{"compound": "monoclinic GeSi2O6", "space_group": "C2", "system": "under biaxial strain of -2.25% in the (100) plane", "method": "rigid-ion Morse (force field)", "cell volume per atom [Å³ per atom]": 13.3}
{"compound": "HfSn3S3Se5", "space_group": "P3m1", "method": "rev-vdW-DF2", "cell volume per atom [Å³ per atom]": 24.8}
{"compound": "rhombohedral AgAuI2", "space_group": "R3m", "method": "GGA-PBEsol", "cell volume per atom [Å³ per atom]": 33.4}
{"compound": "orthorhombic GaInCdS4", "space_group": "P222", "method": "MACE-MPA-0 (machine-learned potential)", "cell volume per atom [Å³ per atom]": 25.3, "measured": "GaInCdS4 (P3m1): volume 24.13 Å³/atom (diffraction)"}
{"compound": "rhombohedral Co3Pd2Si10", "space_group": "R-3m", "method": "PET-OMat-S (machine-learned potential)", "cell volume per atom [Å³ per atom]": 14.1}
{"compound": "cubic HfOS", "space_group": "P213", "method": "PET-OMat-S+D3(BJ) (machine-learned potential)", "cell volume per atom [Å³ per atom]": 15.0}
{"compound": "monoclinic CoFeGeSi", "space_group": "P21", "system": "under biaxial strain of +1% in the (001) plane", "method": "GGA-PBE", "cell volume per atom [Å³ per atom]": 11.9}
{"compound": "orthorhombic Co2VTiSi2", "space_group": "Pmn21", "method": "r²SCAN", "cell volume per atom [Å³ per atom]": 12.3}